Computed values

MS-PBEl gives Ba2SrMoO6 in Fm-3m a calculated E_gap of 2.36 eV.
rVV10 predicts that monoclinic benzene (C6H6) (pressurized to 1 GPa) has a calculated E_gap of 3.94 eV.
HSE03 gives TaRuCoGa in P-42m a calculated E_gap of 0.00 eV.
HSE03 gives Ba2Ag4InGe3 in P-4m2 a calculated E_gap of 0.00 eV.
DFT-r2SCAN predicts that Sr2NiSO6 in I4/m (remark: doubtful) has a calculated E_gap of 0.89 eV.
DFT-PBEsol gives Rb2MoOCl5 in I4mm (+2% biaxial strain in the (110) plane) a calculated E_gap of 0.51 eV.
DFT-PBEsol predicts that Hf2Ti2NbN5 in R-3m (biaxially strained by -1.2% in the (0001) plane) has a calculated E_gap of 0.00 eV.
DFT-HSE06 predicts that ordered GeSe0.5Te0.5 in Pmn2_1 (biaxially strained by +1.2% in the (010) plane) has a calculated E_gap of 1.10 eV.
DFT (LDA) predicts that V3SeS in Cmcm has a calculated E_gap of 0.00 eV.
PBE0 predicts that Pb2CdSnS4 in P4mm (biaxially strained by +1.5% in the (001) plane) has a calculated E_gap of 1.10 eV.
DFT-HSE06 gives BaZnAsF in P4/nmm a calculated E_gap of 1.07 eV.
DFT-PBEsol gives SrMg2Hg6 in Immm (biaxially strained by +3.6% in the (001) plane) a calculated E_gap of 0.00 eV.
DFT-HSE06 gives SrCaCu4O4 in I-4m2 (+6.75% shear strain between [100] and [001]) (remark: doubtful: the cells may differ in a second way, such as a distortion that only some of them made, so their differences needn't come from the stated change) a calculated E_gap of 2.89 eV.
As measured, unstrained InGaS3 (P61) has a band gap of 2.73 eV (imaging spectroscopic ellipsometry). rev-vdW-DF2 predicts that InGaS3 in Cmc2_1 (-1% strain applied along the [001] axis) has a calculated E_gap of 1.57 eV.
Experiment gives unstrained NbTe4 (P4/mcc) a band gap of 0 eV (metallic, no gap). DFT-HSE06 gives NbTe4 in P4/mcc (+1.5% biaxial (100) strain at constant perpendicular cell length) a calculated E_gap of 0.00 eV.
v2-sregTM gives LuGeSi in Cmcm (same cell size and shape as YGeSi) a calculated E_gap of 0.00 eV.
DFT-r2SCAN predicts that Fe8Co4SnGe3 in P-43m has a calculated E_gap of 0.00 eV.
DFT-PBEsol gives Ti4PbSiC2 in P-6m2 a calculated E_gap of 0.00 eV.
DFT-HSE06 predicts that Zr2Nb2Ge3 in C2/m (+1.5% biaxial strain in the (001) plane) has a calculated E_gap of 0.00 eV.
DFT-r2SCAN predicts that CsLuCl2Br2 in R3m (pressurized to 1 GPa) has a calculated E_gap of 4.80 eV.
GLLB-SC gives AgZnNbO4 in I-4 (-1.5% biaxial strain in the (001) plane) a calculated E_gap of 4.45 eV.
DFT-HSE06 predicts that TaNbWMo in F-43m (+1.5% strain applied along the [001] axis) has a calculated E_gap of 0.00 eV.
N12 predicts that ZrSc5Ru8In2 in P2/m has a calculated E_gap of 0.00 eV.
In experiments on Ar (fcc, Fm-3m) at ambient pressure, the band gap is 14.19 eV. HISS predicts that hcp Ar in P63/mmc (at 4 GPa) has a calculated E_gap of 11.79 eV.
GW (G0W0@HSE06) gives Ba4GeTeIBr in Imma (ordered, space group Imma, 50% unlike pairs) (remark: doubtful: the k-mesh, or the interpolation on it, may be too coarse) a calculated E_gap of 0.19 eV.
DFT-r2SCAN predicts that Re2AlGaSi2 in Pmma has a calculated E_gap of 0.51 eV.
TASK gives W3S2Se2Te2 in P3m1 (pressurized to 1.5 GPa) a calculated E_gap of 0.82 eV.
revPBE0 predicts that Cs4IrS4 in C2/m (+1.5% strain applied along the [100] axis) (remark: not the ground state) has a calculated E_gap of 1.66 eV.
HSE06+D3 predicts that PbH3Br in Cmc21 has a calculated E_gap of 4.20 eV.
DFT-HSE06 predicts that LaPt3 in Pm-3m has a calculated E_gap of 0.00 eV.
SCAN+rVV10 predicts that Sb3AsSe3 in R-3m has a calculated E_gap of 0.00 eV.
DFT-HSE06 gives Mg2In2O5 in P6_3/mmc a calculated E_gap of 2.91 eV.